DFT results

At the PET-MAD-S 1.6 (machine-learned potential) level, the (10-10) face of wurtzite CdSe in P6_3mc, hexagonal (15.2 Å thick) shows a surface energy of 0.32 J/m².

According to DFT-PBE, the (10-10) face of hexagonal ZrNiAl in P-62m, hexagonal (6.0 Å thick) has a surface energy of 2.10 J/m².

At the PBE+D3(BJ) level, trigonal Al8Se5S3 in P3m1, trigonal shows a lattice constant a of 3.662 Å and a lattice constant c of 32.06 Å.

At the DFT-PBEsol level, a neutral interstitial H atom in trigonal SrZn2Sb2 in P-3m1, trigonal (30-atom supercell, referenced to the pure elements) shows a formation energy of 1.13 eV.

According to DFT (LDA), cubic Rb2TeBr6 in Fm-3m, cubic has a density of 4.563 g/cm³, a mean distance to the nearest neighbour of 2.903 Å, a lattice constant a of 10.42 Å and a mean distance from Br to its nearest neighbour of 2.680 Å. Measurements on it find a = 10.713 Å (X-ray diffraction).

According to DFT-PBEsol, monoclinic NaOH has a lattice constant a of 3.416 Å, a lattice constant b of 3.381 Å, a lattice constant c of 5.687 Å, a density of 2.114 g/cm³, a mean distance to the nearest neighbour of 1.428 Å and a β of the conventional cell of 106.8 °. Measurements on NaOH (Cmcm) find a density of 2.03 g/cm³.

At the DFT-r2SCAN level, the (11-20) face of rhombohedral InGaAsSb in R3m, rhombohedral (6.6 Å thick) shows an ionization energy of 4.99 eV.

According to DFT-PBE, the (100) face of tetragonal NaFeAs in P4/nmm, tetragonal (7.9 Å thick) (remark: doubtful) has a work function of 3.24 eV. Experimentally, NaFeAs (P4/nmm) has a work function of 2.45 eV (on the (001) face, by laser photoemission, on a cleaved crystal).

According to vdW-DF-C09, the (010) face of rhombohedral AgAl3 in R-3m, rhombohedral (4.3 Å thick) has a density of states within about 0.2 eV of the Fermi level of 0.425 states/eV per atom.

At the DFT (LDA) level, SbAsP2 in P1 shows a highest zone-centre vibration of the computed cell of 334.3 cm⁻¹ and an energy of mixing from AsP and SbP in the Cmc21 structure of 21.03 meV/atom.

According to DFT-PBEsol, the (010) face of orthorhombic HfTaNbC3 in Imm2, orthorhombic (6.7 Å thick) has a surface energy of 1.77 J/m².

According to DFT-PBE, a neutral Cu antisite on the Hg site in stannite-type Cu2HgSiTe4 (32-atom supercell, referenced to the pure elements) has a formation energy of 0.29 eV.

According to rSCAN, the (11-20) face of trigonal NiCo2SiGe in P3m1, trigonal (5.7 Å thick) (remark: doubtful: it includes the strain energy of another functional's geometry) has a surface energy of 1.88 J/m².

According to DFT (LDA), the (11-20) surface of SnSi5 in P3m1 (4.0 Å film, hydrogen-capped) has an ionization energy of 5.17 eV.

According to DFT-PBE, diamond-cubic Ge in Fd-3m has a bulk modulus of 54 GPa. When Ge (Fd-3m) is measured, the bulk modulus is 77.8 GPa (diamond, single crystal, from stiffness constants).

At the SCAN level, a neutral Sb vacancy (next to 3 Se and 3 Te) in rhombohedral GeSb2Se2Te2 in R3m, rhombohedral (28-atom supercell, referenced to the pure elements) (remark: doubtful: it includes the strain energy of another functional's geometry) shows a formation energy of 1.31 eV.